Calculated properties

Hg2SeTe [R-3m] by PBEsol -> calculated density 10.09 g/cm3, average nearest-neighbour interatomic distance 2.898 Å, unit-cell parameter a 4.128 Å, lattice parameter c 20.34 Å, mean Hg-site bond distance (CN = 6) 2.926 Å
A15 Nb$_{3}$Sb by LDA -> near-Fermi-level density of states (DOS, window half-width ≈ 0.2 eV) 0.608 states/eV per atom
ordered Mg$_{0.25}$Cd$_{0.125}$Zn$_{0.625}$O [Cm, No. 8], +1% biaxial strain in the (001) plane, other dimensions held by PBEsol -> conduction-band effective mass 0.18 mₑ
fluorite calcium fluoride, -2% biaxial strain in the (001) plane by PBE (remark: doubtful: it includes the strain energy of another functional's geometry) -> strain energy 15.76 meV per atom
ordered MgS$_{0.125}$Se$_{0.5}$Te$_{0.375}$ [P3m1, No. 156] by PET-OMat-S (machine-learned potential) -> frequency of the lowest Γ-point optical mode (negative values denote imaginary frequencies) 19.15 cm⁻¹
ordered Cd$_{0.5}$Zn$_{0.5}$SiO$_{3}$ [R3, No. 146], +3% uniaxial strain along [1-100] by PBEsol -> atomic volume 9.9 Å³/atom
rocksalt vanadium carbide by r²SCAN -> atomic volume 8.9 Å³/atom; vs expt.: volume 9.14 Å³/atom (diffraction)
Sr$_{3}$Ti$_{2}$SnO$_{9}$ [P4/mmm, No. 123], -2.4% uniaxial strain along [001] by PBEsol -> conduction-band effective mass 0.61 mₑ